First-principles data

| compound | symmetry | system | theory | remark | result | experimental value |
|---|---|---|---|---|---|---|
| AlSi2TaO8 | I-4m2 | - | GGA-PBEsol | - | formation energy per atom -2.84 eV atom⁻¹ | - |
| InAlO3 | R32 | +2.25% uniaxial strain along [0001] | GGA-PBEsol | - | a-axis length 5.166 Å; lattice constant c 13.91 Å; density ρ 5.880 g/cm3; average nearest-neighbor distance 1.981 Å; shortest bond length from Al to its first coordination sphere 1.930 Å; longest Al bond length in the first coordination shell 1.996 Å | - |
| Al4RhRu3 | #229 | - | GGA-PBE | - | formation energy per atom -0.77 eV atom⁻¹ | - |
| SbVSe4 | P-6m2 | spins alternating (10-10) planes | PBE+D3(BJ) | - | total magnetic moment per atom 0.00 μB per atom | - |
| gallium phosphate | #82 | - | GGA-PBE | - | bulk modulus K 26 GPa | - |
| ordered NbW0.5Mo0.5Se4 | #25 | - | LDA | doubtful: it includes the strain energy of another functional's geometry | formation energy per atom -0.77 eV atom⁻¹ | - |
| O5SbTa | #6 | - | vdW-DF-C09 | - | electron band mass 0.48 mₑ | - |
| 2H β-gallium selenide | - | - | LDA | - | calculated minimum direct energy gap 0.819 eV | smallest direct gap 1.97 eV (powder, diffuse reflectance) |
| CuMgO2 | #187 | - | MACE-MPA-0 (machine-learned potential) | - | V/N 11.2 Å3/atom | - |
| Ga5P4As | I-4m2 | - | GGA-PBE | - | a-axis length 3.929 Å; lattice constant c 27.73 Å; density ρ 4.245 g/cm3; average nearest-neighbor distance 2.399 Å | - |
| orthorhombic silver aluminate | - | -2.4% biaxial strain in the (010) plane | GGA-PBEsol | - | calculated band-gap energy 0.72 eV | unstrained AgAlO2 (Pna21): band gap 2.95 eV (powder) |
| HfMoN2 | P-6m2 | -3% uniaxial strain along [1-100], other dimensions held | LDA | - | calculated band-gap energy 0.00 eV | - |